DFT results

Calculations on hexagonal ZrPtGa (space group P63/mmc, No. 194) with BEEF-vdW yield a cell volume per atom of 17.5 Å³ per atom.

With MACE-MPA-0 (machine-learned potential), we obtain for triclinic ordered Zn0.5Cd0.5PbP1.5As0.5 (space group P1, No. 1) a cell volume per atom of 26.9 Å³ per atom.

With PET-MAD-S 1.6 (machine-learned potential), we obtain for orthorhombic CdPbSnS3 (space group Pmn21, No. 31) a cell volume per atom of 24.3 Å³ per atom.

With r²SCAN, we obtain for IrRu3 (space group P63/mmc) a cell volume per atom of 13.7 Å³ per atom.

Calculations on cubic Ir2Si (space group Fm-3m, No. 225) with GGA-PBEsol yield a cell volume per atom of 14.6 Å³ per atom.

Calculations on Rh7Ga (space group Fm-3m) (+2.4% uniaxial strain along [001]) with r²SCAN yield a cell volume per atom of 13.8 Å³ per atom.

With PET-OMat-S (machine-learned potential), we obtain for cubic TiCu2Al (space group Fm-3m, No. 225) a cell volume per atom of 13.6 Å³ per atom. Measurements on TiCu2Al (Fm-3m) find a volume of 13.66 Å³/atom (diffraction).

With vdW-DF2, we obtain for orthorhombic VNi (space group Cmmm, No. 65) a cell volume per atom of 12.8 Å³ per atom.

With PET-OMat-S (machine-learned potential), we obtain for monoclinic ordered AgGaS0.5Se1.5 (space group C2, No. 5) a cell volume per atom of 24.8 Å³ per atom.

Calculations on tetragonal ordered In0.5Ga0.5As (space group P4/nmm, No. 129) with HSE yield a cell volume per atom of 22.2 Å³ per atom.

Calculations on triclinic Bi4O7 (space group P-1, No. 2) ((001) in-plane biaxial strain of +1%) with GGA-PBEsol yield a cell volume per atom of 15.6 Å³ per atom. Experimentally, unstrained Bi4O7 (P-1) has a volume of 15.47 Å³/atom (diffraction).

Calculations on trigonal MgZn2SeTe2 (space group P3m1, No. 156) (uniaxial [0001] strain of +3.6%) with GGA-PBEsol yield a cell volume per atom of 28.1 Å³ per atom.

With r²SCAN+D3(BJ)-ATM, we obtain for cubic Ti3Zn (space group Pm-3n, No. 223) a cell volume per atom of 15.7 Å³ per atom.

Calculations on orthorhombic ordered Ga0.8Al0.2Sb (space group Imm2, No. 44) with r²SCAN yield a cell volume per atom of 29.0 Å³ per atom.

Calculations on rhombohedral TlPF6 (thallium hexafluorophosphate) (space group R-3m, No. 166) ((0001) in-plane biaxial strain of -0.8%) with GGA-PBEsol (remark: doubtful: two programs disagree under PBEsol) yield a cell volume per atom of 14.9 Å³ per atom. In experiments on unstrained TlPF6 (Pa-3), the volume is 15.64 Å³/atom (diffraction).

With HSEsol+SOC, we obtain for rhombohedral Pb4SnSe2Te3 (space group R3m, No. 160) ((0001) in-plane biaxial strain of -3%) a cell volume per atom of 29.6 Å³ per atom.

Calculations on Rb2ZrBr6 (space group Fm-3m) with HSE yield a cell volume per atom of 36.2 Å³ per atom.

With HSE03, we obtain for orthorhombic Ta3Mn (space group Cmmm, No. 65) a cell volume per atom of 16.3 Å³ per atom.

Calculations on orthorhombic Ge7C (space group Amm2, No. 38) ((001) in-plane biaxial strain of +1.6%) with HSE12 yield a cell volume per atom of 20.2 Å³ per atom.

Calculations on Mg2Sn2GeO8 (space group C2) with GGA-PBEsol yield a cell volume per atom of 11.8 Å³ per atom.

Calculations on hexagonal PbTe (lead telluride) (space group P63/mmc, No. 194) (uniaxial [11-20] strain of +0.8%) with GGA-PBEsol yield a cell volume per atom of 34.1 Å³ per atom. In the lab, unstrained PbTe (Fm-3m) shows a volume of 33.73 Å³/atom (diffraction).

Calculations on Mo3WSe12 (space group P-1) with DFT-LDA yield a cell volume per atom of 21.5 Å³ per atom.

Calculations on Zr6AuGa (space group Pm-3) with TM yield a cell volume per atom of 20.4 Å³ per atom.

Calculations on tetragonal Ti4S5 (space group I4/m, No. 87) with r²SCAN yield a cell volume per atom of 16.5 Å³ per atom.

Calculations on rhombohedral ordered Ga0.25Al0.75As0.25Sb0.75 (space group R3m, No. 160) with PET-OMAD-S (machine-learned potential) yield a cell volume per atom of 27.4 Å³ per atom.

Calculations on rhombohedral CaMnF6 (space group R-3, No. 148) ((0001) in-plane biaxial strain of +0.5%) with GGA-PBEsol yield a cell volume per atom of 14.8 Å³ per atom.

With GGA-PBEsol, we obtain for V2Co (space group I4/mcm) a cell volume per atom of 12.2 Å³ per atom.

With r²SCAN, we obtain for tetragonal Pb2Fe2OS2F2 (space group I4/mmm, No. 139) (under an applied pressure of 6 GPa) a cell volume per atom of 15.5 Å³ per atom.

With r²SCAN, we obtain for rhombohedral ordered Sc0.5Ga0.125Al0.375N (space group R3m, No. 160) a cell volume per atom of 10.0 Å³ per atom.

With r²SCAN, we obtain for IrPS (space group Pmn21) a cell volume per atom of 15.7 Å³ per atom.

With EAM (force field), we obtain for MoNi3 (space group R-3m) a cell volume per atom of 12.4 Å³ per atom. In the lab, MoNi3 (Pmmn) shows a volume of 11.90 Å³/atom (diffraction).

Calculations on hexagonal close-packed potassium with PET-OMAD-S (machine-learned potential) yield a cell volume per atom of 71.0 Å³ per atom. In experiments on K (Im-3m), the volume is 71.77 Å³/atom (66 K, diffraction).